With DFT-PBE, we obtain for BaIr2P2 (001) (I4/mmm, tetragonal) an electron work function of 1.61 eV. Calculations on Ba2CuO2Br (R-3m, rhombohedral) with DFT-r2SCAN yield an ε_elec from r2SCAN of 3.61. Calculations on TaC (B1) for C richness = 0 with our DFT code (PBE, five facets) yield a fractional area of the dominant facet family of 96.7 %, an average work function Φ_avg of 3.65 eV and an average of the surface stress of 4.45 N/m. With DFT-PBEsol, we obtain for ZrBe2 (P6/mmm, hexagonal) a ΔE_f of -0.16 eV atom⁻¹. With our DFT code (r2SCAN), we obtain for GaSb, doped with 10^17.6 cm⁻³ Zn, grown at 500 °C with anion share 0.55 (remark: in holes, at the solubility limit) a log₁₀ of the upper limit on doping in cm⁻³ of 20.62. Calculations on Br|Ge4Si2|Br at −3% strain with 20×10¹² electrons per cm² with our DFT code (LDA, rigid bands) yield a Stark-effect gap shift ΔE_g of 182 meV and a capacitive effective thickness of 1.51 nm. Calculations on RbCu2Si (P63/mmc, hexagonal) with DFT-r2SCAN yield a density of 4.36 g/cc, a formation energy with respect to competing phases of 24 meV/atom, a cohesion energy of 3.36 eV atom⁻¹ and a density of states at the Fermi level of 0.46 per eV per atom. Calculations on a crystal of ZnTe grown at anion share 0.95 and a temperature of 1000 °C, with lithium doping of 10^15.87 per cm³ with VASP (PBEsol) (remark: in holes, at the solubility limit) yield a log₁₀ of the upper limit on doping in cm⁻³ of 20.43. With r2SCAN+rVV10, we obtain for LaRuGe (P4/nmm, tetragonal) a mean atomic volume of 21.8 Å³ per atom. With r2SCAN+rVV10, we obtain for NaAg2TaS4 (Fmm2, orthorhombic) a density of 5.16 g/cc and a cohesion energy of 4.31 eV atom⁻¹. Calculations on Yb3GeO (Pnma) with r2SCAN+rVV10 yield a ΔE_f of -1.77 eV atom⁻¹. With DD-r2SCANH with spin-orbit coupling, we obtain for SrCa3O4 (C2/m, monoclinic) an E_g^dir − E_g (DD-r2SCANH) of 0.30 eV. With DFT-r2SCAN, we obtain for GdNi3 (R-3m) a density of 9.70 g/cc, a formation energy with respect to competing phases of -6 meV/atom, a cohesion energy of 4.82 eV atom⁻¹ and a density of states at the Fermi level of 0.73 per eV per atom. Calculations on CsLaTe2 (R-3m, rhombohedral) with r2SCAN+rVV10 yield a mean atomic volume of 42.9 Å³ per atom. Calculations on Ni5PtBe4 (001) (P4/nmm, tetragonal) (non-spin-polarized) with DFT-PBE yield an electron work function of 5.50 eV. Calculations on InGeBO5 (C2/c, monoclinic) with DFT-r2SCAN yield a density of 6.13 g/cc, a formation energy with respect to competing phases of 91 meV/atom and a cohesion energy of 5.35 eV atom⁻¹. Calculations on SmNiSb2 (P4/nmm, tetragonal) with DFT-r2SCAN yield a density of 8.16 g/cc, a formation energy with respect to competing phases of 50 meV/atom and a density of states at the Fermi level of 0.59 per eV per atom. Experiment gives ZrNiSn (F-43m) a volume of 19.04 Å³/atom (diffraction). Calculations on half-Heusler zirconium nickel tin (F-43m, cubic) with r2SCAN+rVV10 yield a mean atomic volume of 18.9 Å³ per atom. Calculations on AlIn3As4 on −0.5%-strained Ga4AsSb3 (cation first) with DFT-PBEsol yield a magnitude of the lattice strain in the barrier layer of 0.251 %. With DFT-r2SCAN, we obtain for BaIr4Al4 (P4/nmm, tetragonal) a ΔE_f of -0.90 eV atom⁻¹. With DFT-r2SCAN, we obtain for Pd3B (Pnma) a magnetic moment per atom of 0.00 μ_B/atom. With DFT-r2SCAN, we obtain for a neutral O vacancy defect in calcium metavanadate (CaV2O6) (C2/m, monoclinic) a total magnetic moment change ΔM upon vacancy formation of 2 μB. With RPBE, we obtain for the osmium (0001) facet at a temperature of 25 °C, a pressure of 10000 Pa and a strain of +2% a lowest exchange energy E_ex with the second layer of 0.00 eV and a barrier for the reaction of OH with atomic hydrogen of 0.86 eV. With PET-MAD corrected by r2SCAN, by classical dynamics, we obtain for lithium sulfate (Li2SO4) (Cmcm, orthorhombic) (remark: perhaps an upper limit) a base-10 logarithm of the lithium tracer diffusivity D* (or its upper bound) at 600 K and 2% vacancies on the Li sublattice, by MD using a DFT-corrected machine-learning potential of -6.51 cm²/s.